DFT results

AlAs, +1% strain along [001], no Poisson relaxation
functional: r²SCAN
hole mass (harmonic mean over directions): 0.264 m_e
energy relative to the unstrained cell: 0.794 meV/atom
uniaxial stress, positive in tension: 1.168 GPa

tetragonal LiBGeO4 (I-4), pressurized to 3 GPa
functional: GGA-PBEsol
lowest optical phonon at the zone centre (negative if imaginary): 234.9 cm⁻¹
mean lattice thermal conductivity at 300 K: 22.61 W/(m K)
lattice thermal conductivity across the c axis at 300 K: 22.58 W/(m K)
lattice thermal conductivity along the c axis at 300 K: 22.65 W/(m K)
mean lattice thermal conductivity at 300 K with a single isotope of each element: 23.52 W/(m K)

C (Fd-3m), at 4 GPa
functional: GGA-PBEsol
bulk modulus: 465 GPa
experiment: C (diamond, Fd-3m) at ambient pressure: bulk modulus 443 GPa

Ag, pressurized to 4.5 GPa
functional: AM05
mean Fermi velocity: 14.31 10⁵ m/s
Drude plasma energy (mean over directions): 9.363 eV
resistivity times mean free path, ρλ (mean over directions): 8.166 10⁻¹⁶ Ω m²
experiment: Ag (Fm-3m) at ambient pressure: plasma energy 9.01 eV (Drude fit by eye to infrared optical constants)

cubic MoV2 (Fd-3m), constrained to the TaV2 lattice
functional: GGA-PBEsol
phonon-limited resistivity at 300 K: 21.9 μΩ cm

trigonal TaWMoP3 (P3m1)
functional: r²SCAN
elastic constant C33: 488.6 GPa
elastic constant C44: 191.4 GPa
Drude plasma energy (mean over directions): 4.525 eV
Drude plasma energy (in the basal plane): 4.114 eV
Drude plasma energy (along c): 5.251 eV
resistivity times mean free path, ρλ (mean over directions): 12.95 10⁻¹⁶ Ω m²

RuO2 (P42/mnm), +1% uniaxial strain along [001]
functional: r²SCAN
resistivity times mean free path, ρλ (along c): 16.41 10⁻¹⁶ Ω m²
energy relative to the unstrained cell: 1.386 meV/atom
uniaxial stress, positive in tension: 4.398 GPa

trigonal VNbC (P3m1)
functional: r²SCAN
bulk modulus: 231 GPa